Task: estimate the DFT-PBEsol result for antiperovskite AuCa3N.
Answer: atomic volume 22 Å³ per atom
Measurements on it find a volume of 22.42 Å³/atom (diffraction).

Q: What does DFT-PBE give for 8H-SZn (under biaxial strain of -0.8% in the (0001) plane)?
A: The electron band mass is 0.17 m₀.
In experiments on unstrained SZn (phase not stated), the electron mass is 0.28 m_e (at Γ).

Q: What does DFT-PBE give for HfMoN2 in P-6 (+2% uniaxial strain along [0001])?
A: The DOS near EF (about ±0.4 eV) is 0.206 states/eV per atom, the energy difference ΔE with respect to the unstrained lattice is 7.019 meV per atom and the uniaxial stress σ (positive in tension) is 9.442 GPa.

Task: estimate the DFT-PBEsol result for ordered In0.25Ga0.25Al0.5As0.25Sb0.75 in Pm, No. 6 (uniaxially strained by +2% along [010], zero transverse strain).
Answer: energy difference ΔE with respect to the unstrained lattice 3.141 meV per atom and uniaxial stress σ (positive in tension) 1.764 GPa

Q: What does DFT-PBE give for AlCMoTi in P-3m1, No. 164?
A: The DOS near EF (about ±0.2 eV) is 0.304 states/eV per atom.

Q: What does hybrid DFT (HSE06) give for ScInGaAlN4 in Pm?
A: The theoretical band gap Eg is 3.0 eV.

Q: What does SCC-DFTB (tight binding) give for 2H-Ag?
A: The incompressibility is 106 GPa.
Experiment gives Ag (Fm-3m) a bulk modulus of 101.2 GPa (single crystal, from literature single-crystal elastic constants).

Q: What does DFT-PBEsol give for AlO3Sc in P4/mbm, No. 127?
A: The atomic volume is 9 Å³ per atom.
When AlO3Sc (Pnma) is measured, the volume is 9.30 Å³/atom (diffraction).

Q: What does PET-OMat-S (machine-learned potential) give for In4P3Sb in P3m1?
A: The Hill-averaged shear modulus GH is 23.60 GPa, the Hill-averaged Young's modulus is 61.07 GPa, the C11 is 79.48 GPa, the C12 is 36.06 GPa, the C13 is 28.57 GPa and the C33 is 99.42 GPa.

Task: estimate the PET-OMat-S (machine-learned potential) result for Hg4S2TeSe in P-4m2.
Answer: atomic volume 30 Å³ per atom

Task: estimate the MS2 result for PbGe2SnTe5 in P3m1 (P3m1 order with 30% unlike pairs) (remark: doubtful: it includes the strain energy of another functional's geometry).
Answer: energy relative to the P3m1 ordering with 20% unlike pairs 3.610 meV per atom

Q: What does DFT (r2SCAN) give for wurtzite AsGa in P63mc, No. 186 (under biaxial strain of -2.4% in the (0001) plane)?
A: The lowest optical-branch frequency at the BZ center (negative for an imaginary mode) is 60.07 1/cm.